Crystal	Space group	Method	Result	observed
Li$_{2}$AuTl	F$\bar{4}$3m	PBE	volume per atom 18.5 Å3/atom	volume = 17.56 Å³/atom (diffraction)
LiMnScSe$_{3}$	P6$_{3}$22	r2SCAN+rVV10	largest atomic magnetic moment 4.35 μB; magnetisation μ$_{0M}$ 0.00 T; E(lowest non-FM order) − E(FM) -76 meV per magnetic atom	-
MnCuP	P4/nmm	r2SCAN+rVV10	largest atomic magnetic moment 3.56 μB; magnetisation μ$_{0M}$ 0.00 T; absolute DOS spin polarization at E$_{F}$ 0.0 %; E(lowest non-FM order) − E(FM) -243 meV per magnetic atom	-
PbTaO$_{4}$	P$\bar{1}$	r2SCAN+rVV10	ΔH$_{f}$ -2.32 eV per atom	-